Compound; Space group; Case; Functional; Remark; Result; observed
rhombohedral CaIn2P2; R-3m; -; DFT (PBEsol); -; atomic volume 24.2 A^3/atom; CaIn2P2 (P63/mmc): volume = 24.39 Å³/atom (90 K, diffraction)
orthorhombic lutetium sulfide; Fddd; using the Y2S3 cell parameters; r2SCAN meta-GGA; -; theoretical band gap 2.32 eV; unstrained Lu2S3 (corundum, R-3c): band gap = 3.18 eV
rhombohedral YSc2; R-3m; -; r2SCAN meta-GGA; doubtful; bulk resistivity at room temperature 104.7 micro-ohm cm; -
tetragonal CoAlGe; P4/nmm; -; DFT-LDA; doubtful: it includes the strain energy of another functional's geometry; E_f -0.40 eV/atom; -
tetragonal Y2Ga; I4/mmm; -; DFT (PBEsol); -; "orientation-averaged ρλ product 20.68 10⁻¹⁶ Ω m²; in-plane ρλ product 15.98 10⁻¹⁶ Ω m²; (ρλ)_c 50.22 10⁻¹⁶ Ω m²; Poisson's ratio (Voigt–Reuss–Hill average) 0.252; longitudinal wave speed cL in a polycrystal 4.378 km/s; vt (polycrystal) 2.522 km/s"; -
RbAlPH; P63mc; -; M05-2X; -; theoretical minimum direct band gap 5.433 eV; -
L12 AuPd3; -; -; r2SCAN meta-GGA; "doubtful; without LO-TO splitting"; highest-frequency Γ mode without LO–TO splitting 201 1/cm; -
sphalerite zinc selenide; -; -; MACE-MPA-0+D3(BJ) (machine-learned potential); -; atomic volume 22.8 A^3/atom; volume = 22.76 Å³/atom (diffraction)
NaScPb2O6; R3; -; DFT-LDA; doubtful; hole effective mass (harmonic mean over directions) 3.128 m₀; -
orthorhombic SrCaMgBiSb; Cmc21; -; DFT (PBEsol); -; atomic volume 31.2 A^3/atom; -
trigonal CsLiTeCl6; P312; -; DFT (PBEsol); -; "C33 17.98 GPa; C44 6.10 GPa; Poisson's ratio (Voigt–Reuss–Hill average) 0.322; longitudinal wave speed cL in a polycrystal 2.731 km/s; vt (polycrystal) 1.401 km/s; Debye temperature (elastic) 146.4 K"; -
L12 TiPt3; Pm-3m; using the HfPt3 cell parameters; r2SCAN meta-GGA; without LO-TO splitting; highest-frequency Γ mode without LO–TO splitting 142 1/cm; -
ZrAuZn2; P4/mmm; -; PET-OMAD-S (machine-learned potential); -; "G_VRH 46.06 GPa; Young's modulus (Voigt–Reuss–Hill average) 121.5 GPa; C11 155.1 GPa; C12 106.6 GPa; C13 88.79 GPa; C33 134.8 GPa"; -
tetragonal Y3Mg2Al; P4/mmm; -; WC; -; atomic volume 25.2 A^3/atom; -
Pd2Cu2InSn; I4mm; +0.8% biaxial strain in the (110) plane; r2SCAN meta-GGA; -; "DOS within ~0.2 eV of EF 0.375 states/eV per atom; strain energy 1.284 meV per atom; mean in-plane stress σ∥ (positive = tensile) 1.552 GPa"; -
trigonal CoNiCuSn2; P3m1; -; PET-OMat-S (machine-learned potential); -; atomic volume 16.1 A^3/atom; -
C15 ZrCo2; Fd-3m; under uniaxial strain of -1.6% in the [001] direction; r2SCAN meta-GGA; -; "density 8.726 g/cm³; average nearest-neighbor distance ⟨dNN⟩ 2.538 Å; shortest Co nearest-neighbour distance 2.406 Å; maximum first-shell Co–neighbour separation r_max 2.431 Å; mean transverse strain ε_trans 0.538 %"; unstrained ZrCo2 (Fd-3m): density = 8.46 g/cm³
tetragonal Mg2PtZn; P4/mmm; -; r2SCAN meta-GGA; -; "density 7.962 g/cm³; average nearest-neighbor distance ⟨dNN⟩ 2.776 Å; a-axis length 4.242 Å; c 3.583 Å; mean distance between the zinc site and the 12 closest atoms 2.850 Å"; -
monoclinic RbCN; Cc; -; PET-OMat-S (machine-learned potential); -; Debye temperature (elastic) 160.9 K; -
orthorhombic ordered In0.25Al0.75P0.75As0.25; Pmm2; under biaxial strain of +1.5% in the (001) plane; DFT-LDA; -; "strain energy 3.490 meV per atom; mean in-plane stress σ∥ (positive = tensile) 1.690 GPa"; -
rhombohedral Sc2Cu3Ga; R-3m; -; PET-OMat-S (machine-learned potential); -; atomic volume 15.6 A^3/atom; -
triclinic CoSnCl5F; P1; at a pressure of 0.5 GPa; DFT (PBEsol); -; total magnetic moment per atom 0.38 μB per atom; -
rhombohedral cadmium cyanamide; R-3m; under biaxial strain of -1% in the (0001) plane; r2SCAN meta-GGA; -; perpendicular strain ε⊥ along the (0001) normal 0.596 %; -
tetragonal Mn3AgN; P-4m2; -; HSE06 hybrid DFT; -; E_f -0.22 eV/atom; -